Task: estimate the DFT-LDA result for simple cubic Bi (Pm-3m).
Answer: average volume per atom 33 Å³/atom
Experiment gives Bi (R-3m) a volume of 35.39 Å³/atom (diffraction).

Q: What does PW91 give for zinc blende InSb?
A: The average volume per atom is 36 Å³/atom.
As measured, it has a volume of 33.85 Å³/atom (diffraction).

Q: What does GGA-PBEsol give for MoSe2 (Pa-3)?
A: The average volume per atom is 20 Å³/atom.

Task: estimate the PET-MAD-S 1.6+D3(BJ) (machine-learned potential) result for the hafnium platinum sulfide HfPtS<sub>4</sub> (No. 10) (-1.5% [100] uniaxial strain).
Answer: average volume per atom 20 Å³/atom

Task: estimate the GGA-PBEsol result for In<sub>2</sub>AlN<sub>2</sub>As (No. 6) (under biaxial strain of +1.6% in the (010) plane).
Answer: average volume per atom 17 Å³/atom

Task: estimate the PBE+U result for Gd<sub>3</sub>Au<sub>6</sub>Al<sub>2</sub> intermetallic (No. 229).
Answer: average volume per atom 22 Å³/atom

Q: What does GGA-PBE give for the calcium zinc cadmium oxide Ca<sub>8</sub>ZnCdO<sub>10</sub> (No. 166)?
A: The average volume per atom is 14 Å³/atom.

Q: What does GGA-PBE give for rhombohedral KO<sub>3</sub>I (No. 160)?
A: The average volume per atom is 19 Å³/atom.
As measured, KO3I (P1) has a volume of 17.76 Å³/atom (diffraction).

Task: estimate the GFN1-xTB (tight binding) result for Al<sub>3</sub>P<sub>2</sub>As (No. 156).
Answer: average volume per atom 21 Å³/atom

Q: What does DFT-LDA give for the sodium iridium oxide Na<sub>4</sub>IrO<sub>4</sub> (No. 87)?
A: The average volume per atom is 13 Å³/atom.

Q: What does PBE+D3(BJ) give for Cd2SSe (R3m) (+2% biaxial strain in the (0001) plane)?
A: The average volume per atom is 27 Å³/atom.

Task: estimate the PBE+D3(BJ) result for TaWS<sub>2</sub>Se<sub>2</sub> (No. 156) (under biaxial strain of +1.5% in the (0001) plane).
Answer: average volume per atom 20 Å³/atom

Task: estimate the PBE+D3 result for the indium gallium aluminum phosphide InGa<sub>2</sub>Al<sub>3</sub>P<sub>6</sub> (No. 157).
Answer: average volume per atom 21 Å³/atom

Task: estimate the MACE-MPA-0 (machine-learned potential) result for Ga<sub>2</sub>NAs (No. 156).
Answer: average volume per atom 17 Å³/atom

Q: What does r²SCAN give for the ruthenium arsenide RuAs (No. 62) (-1% [001] uniaxial strain)?
A: The average volume per atom is 15 Å³/atom.

Q: What does r²SCAN give for the zirconium selenide ZrSe<sub>2</sub> (No. 225)?
A: The average volume per atom is 24 Å³/atom.

Q: What does r²SCAN give for MnVO<sub>2</sub>S<sub>2</sub> (No. 6) (8 GPa) (remark: doubtful)?
A: The average volume per atom is 13 Å³/atom.

Task: estimate the GGA-PBEsol result for Al<sub>2</sub>NP (No. 8).
Answer: average volume per atom 15 Å³/atom

Task: estimate the r²SCAN result for Y<sub>2</sub>SiGeO<sub>7</sub> (No. 8) (-2% [010] uniaxial strain).
Answer: average volume per atom 13 Å³/atom

Q: What does r²SCAN give for the strontium calcium hafnium oxide SrCaHf<sub>2</sub>O<sub>6</sub> (No. 123)?
A: The average volume per atom is 14 Å³/atom.

Q: What does r2SCAN+D3(BJ) give for Sn2CGe (P3m1)?
A: The average volume per atom is 22 Å³/atom.

Task: estimate the r²SCAN result for epsilon-TaN (No. 189) (under biaxial strain of -0.75% in the (10-10) plane).
Answer: average volume per atom 11 Å³/atom
When unstrained TaN (P-62m) is measured, the volume is 11.34 Å³/atom (diffraction).

Task: estimate the PET-MAD-S 1.6+D3(BJ) (machine-learned potential) result for the tungsten molybdenum selenide W<sub>3</sub>MoSe<sub>8</sub> (No. 44) (under biaxial strain of -0.75% in the (010) plane).
Answer: average volume per atom 21 Å³/atom

Q: What does PET-OMat-S (machine-learned potential) give for DyRhIn<sub>5</sub> intermetallic (No. 123)?
A: The average volume per atom is 23 Å³/atom.